First-principles data

formula, space group, system, measured, method, remark, result
Ag1 Se2 Y1, "P-3m1, No. 164", -, -, PET-OMAD-S+D3(BJ) (machine-learned potential), without LO-TO splitting, top optical phonon 216 cm⁻¹
Ir1 Mg1 Sc1 Si1, "F-43m, No. 216", -, -, PET-OMat-S (machine-learned potential), -, volume 16 Å³ per atom
Na2 Ni1 Sn1 Te4, "I-4, No. 82", -, -, DFT (r2SCAN), -, energy of formation -0.5 eV per atom
Co1 O2 Se2 Sr2 Zn1, "P3m1, No. 156", -, -, HISS, not the ground state, net moment 0.4 μB per atom
InAl3N4, Pm, +1% biaxial strain in the (010) plane, -, DD-RSH-CAM, -, calculated band gap 3.7 eV
rhombohedral germanium telluride, -, -, GeTe (Fm-3m): volume = 26.81 Å³/atom (diffraction), mBEEF, -, volume 26 Å³ per atom
Cd2 Pb1 S2 Se2, "Fmm2, No. 42", -, -, PET-OMAD-S (machine-learned potential), without LO-TO splitting, top optical phonon 283 cm⁻¹
Ti3AlC, Pm-3m, -, -, DFT (PBEsol), -, energy of formation -0.6 eV per atom